Na2NbF6 (P42/mnm): calculated and measured properties

Lattice constant a: calculated: DFT (r2SCAN) 5.004 Å | expt.: 5.042 Å (diffraction)
Lattice constant c: calculated: DFT (r2SCAN) 10.23 Å | expt.: 10.277 Å (diffraction)
Volume: calculated: DFT (r2SCAN) 14.26 Å³/atom; DFT (PBE) 15.22 Å³/atom | expt.: 14.51 Å³/atom (diffraction)